{"formula": "MgPd3Cu2", "sg": "P-3m1", "xc": "r2SCAN+rVV10", "DOS within ~0.2 eV of E_F [states/eV per atom]": 0.208}
{"formula": "ordered GaTe0.5Se0.5", "sg": "Pm", "xc": "rVV10", "mean separation ⟨d⟩ between selenium and its 3 closest neighbors [Å]": 2.542, "mean separation ⟨d⟩ between tellurium and its 3 closest neighbors [Å]": 2.701}
{"formula": "Si7C", "sg": "Pmm2", "case": "uniaxially strained by -2.4% along [100]", "xc": "r²SCAN", "a [Å]": 3.548, "b-axis length [Å]": 7.371, "unit cell dimension c [Å]": 5.200, "crystallographic density D_x [g/cm³]": 2.547, "average nearest-neighbor distance ⟨d_NN⟩ [Å]": 2.130, "smallest first-neighbour distance of silicon [Å]": 1.937}
{"formula": "PbSe2", "sg": "Pa-3", "case": "+1.2% biaxial strain in the (111) plane", "xc": "LDA", "lowest zone-center optical phonon frequency (negative if imaginary) [cm-1]": 18.32}
{"formula": "Nb8Ir", "sg": "I4/mmm", "xc": "SevenNet-l3i5 (machine-learned potential)", "lowest zone-center optical phonon frequency (negative if imaginary) [cm-1]": 78.52}
{"formula": "ScZrSi2As2", "sg": "P4mm", "xc": "HSE06", "V/N [A^3/atom]": 18.0}
{"formula": "ordered Mg0.5Hg0.5S", "sg": "Pmc2_1", "xc": "GLLB-SC", "direction-averaged hole mass m_h (harmonic mean) [m_e]": 0.675}
{"formula": "TiNb2N3", "sg": "Cm", "xc": "BEEF-vdW", "DOS within ~0.2 eV of E_F [states/eV per atom]": 0.555}
{"formula": "HfTa2O7", "sg": "Pa-3", "xc": "PBEsol", "compression modulus [GPa]": 56}
{"formula": "ScAlN2", "sg": "Pmmn", "xc": "PBEsol", "V/N [A^3/atom]": 9.8}
{"formula": "KAgB2O4", "sg": "Cm", "xc": "PBEsol", "remark": "doubtful: the cell and its end members may not have kept one structure", "AgBO2–KBO2 mixing energy (C2/m endmembers as reference) [meV per atom]": 35.05}
{"formula": "W2P3", "sg": "P6_3/mmc", "xc": "LDA", "DOS within ~0.2 eV of E_F [states/eV per atom]": 0.773}
{"formula": "BiTaS4", "sg": "I4_1/a", "xc": "r2SCAN+D3(BJ)-ATM", "remark": "doubtful", "average electronic part of the relative permittivity": 12.18, "orientationally averaged refractive index in the long-wavelength limit": 3.490}
{"formula": "BN", "sg": "F-43m", "case": "ε = +3.6% along [001], all other strain components zero", "xc": "AM05", "remark": "without LO-TO splitting", "maximum zone-center phonon frequency (no LO-TO splitting) [cm-1]": 1013, "measured": "unstrained BN (zinc blende, F-43m): highest zone-centre phonon = 1055 cm⁻¹ (UV Raman)"}
{"formula": "Na3InI3Cl3", "sg": "P1", "xc": "PBEsol", "electron band mass [m_e]": 0.55}
{"formula": "Ti2Pt", "sg": "I4/mmm", "xc": "LDA", "remark": "without LO-TO splitting", "maximum zone-center phonon frequency (no LO-TO splitting) [cm-1]": 333}